{"compound": "Au₇Mn₂", "space_group": "P3̄1m", "method": "r²SCAN", "remark": "not the ground state", "magnetic moment [μB per atom]": 1.00}
{"compound": "shandite Co₃Sn₂S₂", "system": "-1% equibiaxial strain in (101̄0)", "method": "PBEsol", "remark": "doubtful: the smearing may have much effect on the result", "magnetic moment [μB per atom]": 0.13, "measured": "unstrained Co3Sn2S2 (R-3m): saturation moment per atom = 0.1286 μB (single crystal, 2 K, SQUID magnetometry)"}
{"compound": "Ba₂PtNiO₆", "space_group": "Fm3̄m", "method": "AM05", "magnetic moment [μB per atom]": 0.41}
{"compound": "Cr₂AgSe₄", "space_group": "Fd3̄m", "system": "parallel spin configuration", "method": "AM05", "magnetic moment [μB per atom]": 0.75}
{"compound": "LaMn₂GeSi", "space_group": "I4mm", "system": "opposite spins on successive (001) layers", "method": "PBEsol", "magnetic moment [μB per atom]": 0.00}
{"compound": "MnFe₅Ni₂", "space_group": "P4₂/mmc", "method": "SOGGA", "magnetic moment [μB per atom]": 2.17}
{"compound": "Fe₃CoNi₁₂", "space_group": "P4/mmm", "method": "r²SCAN", "magnetic moment [μB per atom]": 1.25}
{"compound": "UPd₂Ga₃", "space_group": "P6/mmm", "method": "LDA+SOC", "remark": "not the ground state", "magnetic moment [μB per atom]": 0.25}
{"compound": "Tl₂MnGeTe₄", "space_group": "I4̄2m", "method": "HSE06", "magnetic moment [μB per atom]": 0.00}
{"compound": "MnGe", "space_group": "Pm3̄m", "method": "LDA", "magnetic moment [μB per atom]": 0.35, "measured": "MnGe (B20, P213): saturation moment per atom = 0.95 μB (in a saturating field, 5 K, approximate; field-induced technical saturation above about 13 T, helimagnet, magnetization curves)"}
{"compound": "SrRh2O6", "space_group": "P-31m", "method": "r²SCAN", "magnetic moment [μB per atom]": 0.44}
{"compound": "HfZrVS6", "space_group": "Cm", "system": "spins ferromagnetic", "method": "HSE06+D3(BJ)", "magnetic moment [μB per atom]": 0.11}
{"compound": "Ba₂LuRuO₆", "space_group": "P4/mmm", "system": "lattice fixed to that of Sr₂LuRuO₆", "method": "r²SCAN", "magnetic moment [μB per atom]": 0.27}
{"compound": "L10 FePt", "space_group": "P4/mmm", "system": "external pressure of 4 GPa", "method": "PBEsol", "magnetic moment [μB per atom]": 1.58, "measured": "FePt (P4/mmm) at ambient pressure: net moment = 1.7 μB/atom"}
{"compound": "V₅Ni", "space_group": "P6₃/mmc", "system": "lattice fixed to that of Ta₅Ni", "method": "OFR2", "remark": "doubtful", "magnetic moment [μB per atom]": 0.07}
{"compound": "UO2Br", "space_group": "Cmcm", "system": "+2.4% uniaxial strain along [100], other dimensions held", "method": "HSE06+D3(BJ)", "magnetic moment [μB per atom]": 0.25}
{"compound": "Er₂SbSe", "space_group": "R3̄m", "method": "HSE06", "magnetic moment [μB per atom]": 1.51}
{"compound": "TiVO₃", "space_group": "Pm3̄m", "method": "PBEsol", "remark": "not the ground state", "magnetic moment [μB per atom]": 0.34}
{"compound": "LiCu₂F₄", "space_group": "Fd3̄m", "method": "LDA", "magnetic moment [μB per atom]": 0.14}
{"compound": "Fe2Se3", "space_group": "R-3", "system": "spins alternating (10-10) planes", "method": "PBEsol", "magnetic moment [μB per atom]": 0.00}
{"compound": "CrRuPd₆", "space_group": "P4/mmm", "method": "MS-B86bl", "remark": "doubtful", "magnetic moment [μB per atom]": 0.48}
{"compound": "Mn₃Ga", "space_group": "P6₃/mmc", "method": "PBEsol+SOC", "remark": "not the ground state", "magnetic moment [μB per atom]": 0.78, "measured": "Mn3Ga (D022, I4/mmm): saturation moment per atom = 0.26 μB"}
{"compound": "Ca₃CoO", "space_group": "Pm3̄m", "method": "PBEsol", "remark": "doubtful", "magnetic moment [μB per atom]": 0.14}
{"compound": "D03 Fe₃Al", "system": "under uniaxial strain of -3.6% in the [111] direction", "method": "HISS", "remark": "doubtful: the cells may be in different spin or electronic states, so their differences needn't come from the stated change", "magnetic moment [μB per atom]": 2.09, "measured": "unstrained Fe3Al (Fm-3m): saturation moment per atom = 1.3 μB"}